DFT results

At the r2SCAN+rVV10 level, (NH4)2CuBr3 (space group Pnma) shows a ρ_calc of 3.03 g cm⁻³, an energy above the convex hull of competing phases of 21 meV atom⁻¹ and a crystal binding energy relative to isolated atoms of 3.18 eV per atom.
According to r2SCAN, ScNb3H8 (space group Pm-3m) has a magnetic moment of 0.00 Bohr magnetons per atom.
According to r2SCAN+rVV10, SrBi2Te4 (space group R-3m) has a lowest optical phonon frequency at Γ of 27 cm^-1, a highest Γ-point phonon frequency including LO–TO splitting of 169 cm^-1 and an average frequency of the IR-active modes of 61 cm^-1.
According to r2SCAN, Nb6InTe (space group Pm-3) has a formation enthalpy of -0.18 eV per atom.
At the an independent-particle absorption spectrum (r2SCAN, shifted to HSE06's gap) level, K2Na3Au5H15 (space group Fmmm) shows an ε_∞ (IPA) of 9.44, a long-wavelength birefringence in the independent-particle approximation of 1.001, an independent-particle refractive index in the long-wavelength limit of 3.07, a difference in optical absorption threshold between polarizations of 0.72 eV and a computed optical absorption edge minus bandgap of 0.08 eV.
According to r2SCAN+rVV10, Cs2LiAlF6 (space group P-3m1) has a formation enthalpy of -3.50 eV per atom.
In the lab, KSnSb (P63mc) shows a volume of 35.89 Å³/atom (diffraction). At the HSE06 level, KSnSb (space group P6_3mc) shows a mean atomic volume of 36.9 Å^3/atom.
According to r2SCAN, from the optical spectrum, PdHg (space group Pm-3m) has a free-carrier plasma frequency ω_p of 7.14 eV.